Y2TiAl (P3)
functional: DFT-r2SCAN
remark: the magnetic order is undecided
largest atomic moment: 0.46 μB
magnetisation: 0.06 T
size of the spin polarisation at Fermi level: 19 %

Sc2Te (P63/mmc)
functional: r²SCAN+rVV10
largest atomic moment: 0.36 μB
magnetisation: 0.00 T
size of the spin polarisation at Fermi level: 0.00 %
lead of parallel spins over the best other order: -10 meV per magnetic atom

La2NiSnS6 (No. 14)
functional: r²SCAN+rVV10
largest atomic moment: 1.44 μB
magnetisation: 0.00 T
lead of parallel spins over the best other order: -6 meV per magnetic atom

LiMgPdSn-type MnFeCoSi
functional: DFT-r2SCAN
largest atomic moment: 2.82 μB
magnetisation: 1.08 T
size of the spin polarisation at Fermi level: 98 %
lead of parallel spins over the best other order: 59 meV per magnetic atom
experiment: ordered moment = 2.22 μB (polycrystal, for Mn, 295 K, XMCD sum rules), saturation moment per atom = 1.025 μB (5 K, SQUID magnetometry)

Fe2NbSb (No. 31)
functional: r²SCAN+rVV10
remark: the magnetic order is undecided
largest atomic moment: 2.90 μB
magnetisation: 0.00 T
size of the spin polarisation at Fermi level: 0.00 %
lead of parallel spins over the best other order: -95 meV per magnetic atom

La2Co3CuGe4 (No. 115)
functional: DFT-r2SCAN
largest atomic moment: 1.64 μB
magnetisation: 0.00 T
size of the spin polarisation at Fermi level: 0.00 %
lead of parallel spins over the best other order: -5 meV per magnetic atom

B1 CeN
functional: DFT-r2SCAN
remark: the magnetic order is undecided
largest atomic moment: 0.60 μB
magnetisation: 0.25 T
size of the spin polarisation at Fermi level: 66 %
lead of parallel spins over the best other order: 3 meV per magnetic atom

Zn3NiTe5 (No. 4)
functional: r²SCAN+rVV10
remark: the magnetic order is undecided
largest atomic moment: 0.19 μB
magnetisation: 0.00 T
size of the spin polarisation at Fermi level: 0.00 %
lead of parallel spins over the best other order: 0.0 meV per magnetic atom

Nb2VO5 (No. 15)
functional: r²SCAN+U
largest atomic moment: 2.14 μB
magnetisation: 0.00 T
lead of parallel spins over the best other order: -8 meV per magnetic atom

Mn3Ir9B4 (No. 160)
functional: DFT-r2SCAN
remark: the magnetic order is undecided
largest atomic moment: 3.93 μB
magnetisation: 0.25 T
size of the spin polarisation at Fermi level: 19 %
lead of parallel spins over the best other order: -99 meV per magnetic atom

Nb2ReCoB3 (No. 63)
functional: DFT-r2SCAN
remark: the magnetic order is undecided
largest atomic moment: 0.24 μB
magnetisation: 0.00 T
size of the spin polarisation at Fermi level: 0.00 %
lead of parallel spins over the best other order: -0.4 meV per magnetic atom

Cu3VS3 (No. 12)
functional: r²SCAN+rVV10
largest atomic moment: 1.93 μB
magnetisation: 0.21 T
size of the spin polarisation at Fermi level: 96 %
lead of parallel spins over the best other order: 15.8 meV per magnetic atom

PbIrO4 (P1)
functional: DFT-r2SCAN
remark: the magnetic order is undecided
largest atomic moment: 0.62 μB
magnetisation: 0.22 T
size of the spin polarisation at Fermi level: 33 %

Fe2AsN (No. 123)
functional: DFT-r2SCAN
largest atomic moment: 2.59 μB
magnetisation: 0.00 T
size of the spin polarisation at Fermi level: 0.00 %
lead of parallel spins over the best other order: -150 meV per magnetic atom

ZnNbF6 (No. 4)
functional: DFT-r2SCAN
largest atomic moment: 0.48 μB
magnetisation: 0.00 T
lead of parallel spins over the best other order: -11 meV per magnetic atom

V3Tc2MnRu2 (No. 69)
functional: r²SCAN+rVV10
largest atomic moment: 3.33 μB
magnetisation: 0.39 T
size of the spin polarisation at Fermi level: 37 %
lead of parallel spins over the best other order: 144.4 meV per magnetic atom

MnAu6Zn (No. 191)
functional: DFT-r2SCAN
largest atomic moment: 4.26 μB
magnetisation: 0.36 T
size of the spin polarisation at Fermi level: 15 %
lead of parallel spins over the best other order: 15 meV per magnetic atom

Cu3Si4O10(OH)2·H2O (No. 1)
functional: r²SCAN+U+rVV10
remark: the magnetic order is undecided
largest atomic moment: 0.76 μB
magnetisation: 0.05 T
lead of parallel spins over the best other order: -3 meV per magnetic atom

CuIn2GeO6 (No. 14)
functional: r²SCAN+rVV10
largest atomic moment: 0.67 μB
magnetisation: 0.00 T
lead of parallel spins over the best other order: -7 meV per magnetic atom

Fe4Rh3Pd (No. 229)
functional: DFT-r2SCAN
largest atomic moment: 3.38 μB
magnetisation: 1.77 T
size of the spin polarisation at Fermi level: 82 %
lead of parallel spins over the best other order: 35.9 meV per magnetic atom

CuFeO3 (No. 148)
functional: r²SCAN+U
largest atomic moment: 3.82 μB
magnetisation: 0.72 T
lead of parallel spins over the best other order: -255 meV per magnetic atom

YFeC (Imma)
functional: DFT-r2SCAN
largest atomic moment: 1.98 μB
magnetisation: 0.00 T
size of the spin polarisation at Fermi level: 0.00 %
lead of parallel spins over the best other order: -107.7 meV per magnetic atom

orthorhombic CaVO3 (Pnma)
functional: DFT-r2SCAN
largest atomic moment: 0.82 μB
magnetisation: 0.22 T
size of the spin polarisation at Fermi level: 100 %
lead of parallel spins over the best other order: 12 meV per magnetic atom

Fe12BP5 (P-62m)
functional: DFT-r2SCAN
largest atomic moment: 2.55 μB
magnetisation: 1.35 T
size of the spin polarisation at Fermi level: 21 %
lead of parallel spins over the best other order: 41 meV per magnetic atom

NbV2O6 (No. 14)
functional: r²SCAN+U
largest atomic moment: 1.43 μB
magnetisation: 0.37 T
lead of parallel spins over the best other order: 2 meV per magnetic atom

CoSnGe (Pmc21)
functional: DFT-r2SCAN
largest atomic moment: 1.02 μB
magnetisation: 0.00 T
size of the spin polarisation at Fermi level: 0.00 %
lead of parallel spins over the best other order: -43 meV per magnetic atom

Y2CuO4 (Cmce)
functional: DFT-r2SCAN
largest atomic moment: 0.50 μB
magnetisation: 0.00 T
lead of parallel spins over the best other order: -85.8 meV per magnetic atom

ThVO4 (No. 141)
functional: r²SCANh
largest atomic moment: 0.72 μB
magnetisation: 0.00 T
lead of parallel spins over the best other order: -4 meV per magnetic atom

CmPS3 (No. 2)
functional: r²SCAN+rVV10
largest atomic moment: 6.68 μB
magnetisation: 0.00 T
lead of parallel spins over the best other order: -10 meV per magnetic atom

Gd2Hf2O7 (No. 227)
functional: DFT-r2SCAN
largest atomic moment: 6.86 μB
magnetisation: 0.00 T
lead of parallel spins over the best other order: -2 meV per magnetic atom

Y2IrO5 (No. 12)
functional: DFT-r2SCAN
largest atomic moment: 0.46 μB
magnetisation: 0.00 T
lead of parallel spins over the best other order: -4 meV per magnetic atom

Cu3NiO6 (No. 4)
functional: r²SCAN+U
largest atomic moment: 1.06 μB
magnetisation: 0.12 T
size of the spin polarisation at Fermi level: 100 %